Calculated properties

With SG4, we obtain for Mo$_{6}$TaTi (Amm2, #38) an average volume per atom of 16 Å³ per atom.
In experiments on ZnS (16-layer polytype, P63mc) at ambient pressure, the volume is 19.78 Å³/atom (diffraction). Calculations on 6H-ZnS (P6$_{3}$mc, #186) (at 4.5 GPa) with SCAN+rVV10 (remark: doubtful: the cell isn't fully relaxed) yield an average volume per atom of 18 Å³ per atom.
Calculations on TiHfS$_{2}$Se$_{2}$ (P$\bar{3}$m1, #164) with r²SCAN+D3(BJ) yield an average volume per atom of 22 Å³ per atom.
In the lab, TiS (R-3m) shows a volume of 14.86 Å³/atom (diffraction). Calculations on TiS (P$\bar{6}$2m, #189) with r²SCAN yield an average volume per atom of 17 Å³ per atom.
Calculations on KHfO3 (C2/m) with vdW-DF-cx yield an average volume per atom of 14 Å³ per atom.
With SG4, we obtain for ZrBi$_{2}$CaO$_{6}$ (R$\bar{3}$, #148) an average volume per atom of 15 Å³ per atom.
With r²SCAN+rVV10, we obtain for SnTiTe$_{4}$ (P3m1, #156) (+1.5% biaxial strain in the (0001) plane) an average volume per atom of 31 Å³ per atom.
With GGA-PBEsol, we obtain for Ca2IrAgN (P4/mmm) an average volume per atom of 19 Å³ per atom.
With r²SCAN, we obtain for Fe$_{2}$BaPAs (Fmm2, #42) an average volume per atom of 19 Å³ per atom.
Calculations on Zr2InC (R3m) with r²SCAN+SOC yield an average volume per atom of 18 Å³ per atom.
Calculations on Pt$_{3}$Zr$_{3}$Ge$_{2}$C (I$\bar{4}$m2, #119) with r²SCAN yield an average volume per atom of 19 Å³ per atom.
Calculations on half-Heusler IrTiSb with PET-OMAD-S (machine-learned potential) yield an average volume per atom of 19 Å³ per atom.
Calculations on ordered Sc0.375In0.375Al0.125Ga0.125N (#10) with GGA-PBEsol yield an average volume per atom of 11 Å³ per atom.
With OFR2, we obtain for Al$_{2}$Ga$_{3}$N$_{4}$Sb (R3m, #160) an average volume per atom of 14 Å³ per atom.
Calculations on VTiTa$_{4}$N$_{6}$ (P$\bar{6}$, #174) with r²SCAN+SOC yield an average volume per atom of 11 Å³ per atom.
Calculations on ZnW$_{6}$Si (Pm$\bar{3}$, #200) with r²SCAN yield an average volume per atom of 15 Å³ per atom.
With SevenNet-0 (machine-learned potential), we obtain for CsCdHgGaSe4 (C2) an average volume per atom of 33 Å³ per atom.
Calculations on PbGaHf$_{4}$As$_{6}$ (I$\bar{4}$2m, #121) with rMS-RPBEl yield an average volume per atom of 20 Å³ per atom.
With HSE, we obtain for Mo$_{2}$WTiSi$_{8}$ (Pmmm, #47) an average volume per atom of 13 Å³ per atom.
With HSE, we obtain for AlY$_{3}$N$_{4}$ (R3m, #160) an average volume per atom of 16 Å³ per atom.
Calculations on AlGa$_{2}$In$_{2}$P$_{5}$ (I$\bar{4}$m2, #119) with r²SCAN+rVV10 yield an average volume per atom of 22 Å³ per atom.
With PET-OMat-S (machine-learned potential), we obtain for Cu$_{2}$BeBrCl$_{3}$ (Cm, #8) (-1.6% biaxial strain in the (010) plane) an average volume per atom of 21 Å³ per atom.
Calculations on LiTeO$_{3}$F (C2/m, #12) with rVV10 yield an average volume per atom of 14 Å³ per atom.
When SnSe2 (P-3m1) is measured, the volume is 25.74 Å³/atom (diffraction). With PET-OMat-S+D3(BJ) (machine-learned potential), we obtain for SnSe2 (I-42d) (remark: doubtful: it relaxed to a cell whose proportions differ from the given one's by over 8%) an average volume per atom of 30 Å³ per atom.
With PET-OMat-S (machine-learned potential), we obtain for Mg$_{4}$SeTe$_{3}$ (R3m, #160) an average volume per atom of 33 Å³ per atom.
With r²SCAN-L, we obtain for Pt$_{5}$Ta (Cmmm, #65) (at 8 GPa) an average volume per atom of 15 Å³ per atom.
Calculations on Ti2WB6 (R-3m) with rSCAN yield an average volume per atom of 8 Å³ per atom.
Calculations on ScMoN3 (Ama2) (+4.5% biaxial strain in the (100) plane) with optB88-vdW yield an average volume per atom of 14 Å³ per atom.
With GGA-PBEsol, we obtain for Cu2HgSnTeSe3 (Cm) an average volume per atom of 25 Å³ per atom.
Calculations on CoCr$_{2}$ (Fd$\bar{3}$m, #227) (-0.5% biaxial strain in the (111) plane) with DFT-LDA yield an average volume per atom of 11 Å³ per atom.
Calculations on Mg2Pd (I4/mcm) with GGA-PBEsol yield an average volume per atom of 19 Å³ per atom.
Calculations on CuRhMo (Imm2, #44) with HSE yield an average volume per atom of 13 Å³ per atom.